Q: What does r2SCAN0 give for Bi2CuLiSe4 (space group P2/m, monoclinic)?
A: The theoretical minimum vertical band gap is 1.866 eV.

Q: What does PBEsol give for B3AlP4 (space group Amm2, orthorhombic)?
A: The theoretical minimum vertical band gap is 0.382 eV.

When Al4SiC4 (hexagonal wurtzite-type Al4SiC4, P63mc) at ambient pressure is measured, the smallest direct gap is 3.2 eV (phase modulated spectroscopic ellipsometry).
Task: estimate the r2SCAN result for Al4SiC4 (space group P63mc, hexagonal) (at 4.5 GPa).
Answer: theoretical minimum vertical band gap 2.142 eV

Task: estimate the HSE06+D3 result for C13H6Cl2N3O2 (space group P21/c) (-4.5% biaxial strain in the (001) plane, other dimensions held).
Answer: theoretical minimum vertical band gap 1.273 eV

Task: estimate the CAM-B3LYP result for stannite Ag2ZnSiSe4 (space group I-42m).
Answer: theoretical minimum vertical band gap 4.016 eV

Q: What does PBEsol give for SiGe2N4 (space group P21/m, monoclinic)?
A: The theoretical minimum vertical band gap is 2.935 eV.

Task: estimate the HISS result for ordered Mg0.25Zn0.75Se (space group P-43m, cubic) (using the MgZn3Po4 cell parameters).
Answer: theoretical minimum vertical band gap 1.691 eV, m_h* (harmonic average over directions) 0.336 m_e, elastic stiffness coefficient c11 32.28 GPa, elastic stiffness coefficient c12 -2.62 GPa and elastic stiffness coefficient c44 -36.66 GPa

In experiments on GaP (P63mc), the band gap is 2.19 eV (nanostructure, film, 10 K, photoluminescence excitation).
Q: What does LMBJ give for wurtzite GaP (space group P63mc, hexagonal) (shear strain of +1.12% between the [1-100] and [11-20] directions)?
A: The theoretical minimum vertical band gap is 2.204 eV.

When unstrained CdO (Fm-3m) is measured, the smallest direct gap is 2.2 eV.
Task: estimate the HSE06 result for CdO (space group Fm-3m, cubic) (ε = -4.5% along [001], all other strain components zero).
Answer: theoretical minimum vertical band gap 2.448 eV, total energy per atom referenced to zero strain 22.21 meV atom⁻¹ and stress along the uniaxial loading direction (positive for tension) -12.80 GPa

Task: estimate the MS-B86bl result for CdCaPH (space group R-3m, rhombohedral) (using the CaZnPH cell parameters).
Answer: theoretical minimum vertical band gap 2.263 eV

As measured, unstrained Sr3V2O8 (R-3m) has a band gap of 3.75 eV (powder, UV-vis diffuse reflectance).
Task: estimate the PBEsol result for Sr3V2O8 (space group R-3m) (-1.5% biaxial strain in the (0001) plane).
Answer: theoretical minimum vertical band gap 3.775 eV

Task: estimate the DD-RSH-CAM result for Sn2Ge3O8 (space group C2/m, monoclinic) (using the Zn2Ge3O8 cell parameters).
Answer: theoretical minimum vertical band gap 3.119 eV